Computed values

Compound & Symmetry & System & Theory & Remark & Result & expt. \\
\hline
Mn$_{3}$Fe$_{3}$Co$_{2}$Pt$_{2}$ & P4mm & - & PBEsol & doubtful & largest spin moment on one atom 3.224 μB & - \\
Mg$_{2}$Si (dimagnesium silicide) & Pnma & ε_[001] = +1.6%, uniaxial & HSEsol & - & density of states within about 0.4 eV of the Fermi level 0.144 states/eV per atom & - \\
Cs5AuO2Te & P4/mmm & - & MACE-MPA-0 (machine-learned potential) & - & formation energy -1.10 eV/atom & - \\
InGaP$_{2}$ & R3m & - & CHGNet 0.3.0 (machine-learned potential) & - & volume 23.2 Å³/atom & - \\
Sr$_{2}$LiAuIn$_{4}$ & Amm2 & - & r2SCAN & - & lattice constant a 7.709 Å; lattice constant b 4.792 Å; lattice constant c 11.25 Å; density 6.703 g/cm³; mean distance to the nearest neighbour 2.978 Å & - \\
Mn$_{3}$CoPtNi$_{5}$ & Pm & - & PET-OMat-S (machine-learned potential) & - & shear modulus (Hill average) 68.59 GPa; Young's modulus (Hill average) 181.7 GPa; Poisson's ratio (Hill average) 0.325; longitudinal speed of sound in a polycrystal 5.218 km/s; transverse speed of sound in a polycrystal 2.659 km/s; elastic Debye temperature 385.4 K & - \\
NbWC$_{2}$ & Pmm2 & ε_[100] = +1%, uniaxial & PET-OMAD-S (machine-learned potential) & - & energy relative to the unstrained cell 1.961 meV/atom; uniaxial stress, positive in tension 5.873 GPa & - \\
NpAlGa & P6/mmm & P6/mmm order with 20% unlike pairs & PET-OMat-S (machine-learned potential) & - & formation energy -0.14 eV/atom & - \\
C13H12N2O2 & P-1 & +0.8% biaxial strain in the (001) plane & rVV10 & - & volume 9.2 Å³/atom & unstrained C13H12N2O2 (P-1): volume = 10.06 Å³/atom (298 K, diffraction) \\
pyrite-type titania & - & - & MS2 & - & volume 9.6 Å³/atom & TiO2 (P42/mnm): volume = 10.41 Å³/atom (diffraction) \\
TaIr2Co & Amm2 & on the lattice of MoIr2Co & HSE06 & - & calculated band gap 0.00 eV & - \\
Cd$_{2}$Sn$_{3}$O$_{8}$ & C2/m & - & HSE06 & - & calculated smallest direct gap 2.882 eV & - \\
GdSbO$_{4}$ & P2/c & - & r2SCAN & - & electron effective mass 0.42 m_e & - \\
Rb$_{2}$TiBrCl$_{5}$ & I4mm & under uniaxial strain of +2.25% in the [110] direction, other dimensions fixed & r2SCAN & - & energy relative to the unstrained cell 0.488 meV/atom; uniaxial stress, positive in tension 0.466 GPa & - \\
TaCr$_{4}$Al$_{3}$ & P4/mmm & - & r2SCAN & - & magnetic moment 1.19 μB/atom & - \\
Ba$_{2}$CaNbS$_{6}$ & C2/m & at p = 2 GPa & PET-OMat-S (machine-learned potential) & - & volume 25.2 Å³/atom & - \\
Ti3Mo4 & I4/mmm & on the lattice of V3Mo4 & r2SCAN & - & mean distance to the nearest neighbour 2.645 Å; mean distance from the Ti site to its 8 nearest neighbours 2.672 Å & - \\
Ca$_{4}$BiTe$_{2}$Br & Cmme & - & PET-OMat-S+D3(BJ) (machine-learned potential) & - & volume 31.1 Å³/atom & - \\
Zn$_{2}$GaSn & Pmma & - & LDA & - & calculated band gap 0.00 eV & - \\
LiTiPtGa & P4/nmm & - & LDA (VWN) & - & density of states within about 0.4 eV of the Fermi level 0.457 states/eV per atom & - \\
CuAgSb$_{2}$N$_{4}$ & I-4 & - & MACE-MPA-0 (machine-learned potential) & - & lowest optical phonon at the zone centre (negative if imaginary) 55.18 cm⁻¹ & - \\
C7H7IN2Te & P-1 & at 2 GPa & r2SCAN+D3(BJ) & - & volume 11.9 Å³/atom & - \\
La$_{2}$Zr$_{2}$S$_{7}$ & Fd-3m & - & r2SCAN & - & formation energy -2.08 eV/atom & - \\
CsRbLi$_{2}$Br$_{4}$ & Imm2 & +3.6% shear, axes [100] and [010] & PBEsol & doubtful & hole mass (harmonic mean over directions) 1.130 m_e & - \\